TaRuFeIn (space group F-43m) (on the lattice of TaRuFeAl) was studied in N12, where its net magnetic moment equals 0.00 μB/atom.

MnPd2Al4 (space group R-3m) (spins alternating (0001) planes) was studied in DFT (r2SCAN), where its net magnetic moment equals 0.00 μB/atom.

Mg4SnSiO8 (space group P3m1) (+2% [1-100] uniaxial strain, lateral dimensions fixed) was studied in HSE03, where its theoretical band gap equals 4.43 eV.

Within WC, Sr4GaSi3 (space group Pmm2) (-0.5% uniaxial strain along [001]) is found to have a theoretical band gap of 0.00 eV.

In3AlP3As (space group Pm) (in the unit cell of In3AlP3Sb) was studied in EV93, where its theoretical smallest direct gap equals 0.934 eV.

Within GW (G₀W₀@r2SCAN), ilmenite-type ZnSnO3 (space group R-3) (at p = 10 GPa) is found to have a theoretical smallest direct gap of 3.978 eV. As measured, ZnSnO3 (R-3) at ambient pressure has an optical gap of 3.7 eV (at an unstated temperature, by optical absorption).

Within PET-OMAD-S (machine-learned potential), W2Ru5 (space group R-3m) is found to have a lowest optical phonon at the zone centre (negative if imaginary) of 52.86 cm⁻¹.

Within DFT (r2SCAN), CsHg (space group P-1) is found to have a formation energy of -0.26 eV/atom.

Zr5AlC2 (space group P-6m2) was studied in PET-OMat-S (machine-learned potential), where its shear modulus (Hill average) equals 61.08 GPa, its Young's modulus (Hill average) equals 155.1 GPa, its elastic constant C11 equals 223.0 GPa, its elastic constant C12 equals 76.18 GPa, its elastic constant C13 equals 57.31 GPa and its elastic constant C33 equals 188.2 GPa.

Sn6Ge5Si (space group P3m1) (-2.4% (0001) biaxial strain) was studied in DFT (r2SCAN), where its lattice constant a equals 4.198 Å, its lattice constant c equals 21.69 Å, its density equals 5.537 g/cm³, its mean distance to the nearest neighbour equals 2.590 Å, its shortest distance from Ge to its first shell of neighbours equals 2.488 Å and its longest distance from Ge to its first shell of neighbours equals 2.652 Å.

Within hybrid DFT (HSE06), NaFeSb2O6 (space group R3) (on the lattice of NaFeBi2O6) is found to have a theoretical band gap of 1.61 eV.

Within DFT (r2SCAN), Y3Cu3AlIn2 (space group Amm2) (Amm2-ordered, unlike-pair fraction 33%) is found to have a formation energy of -0.51 eV/atom.

Rh2Ga2Sn (space group P-3m1) was studied in DFT (r2SCAN), where its elastic constant C33 equals 259.9 GPa, its elastic constant C44 equals 27.30 GPa, its Poisson's ratio (Hill average) equals 0.360, its longitudinal speed of sound in a polycrystal equals 4.698 km/s, its transverse speed of sound in a polycrystal equals 2.198 km/s and its elastic Debye temperature equals 286.9 K.

InAl5As3P3 (space group P3m1) (at p = 6 GPa) was studied in GFN1-xTB (tight binding), where its volume equals 20.7 Å³/atom.

HfTi3WC5 (space group R3m) was studied in PET-OMat-S (machine-learned potential), where its shear modulus (Hill average) equals 179.3 GPa, its Young's modulus (Hill average) equals 438.7 GPa, its elastic constant C11 equals 501.1 GPa, its elastic constant C12 equals 143.9 GPa, its elastic constant C13 equals 153.5 GPa and its elastic constant C33 equals 471.5 GPa.

ZnCu2SiTe3S (space group Pc) was studied in MACE-MPA-0 (machine-learned potential), where its lowest optical phonon at the zone centre (negative if imaginary) equals 45.07 cm⁻¹.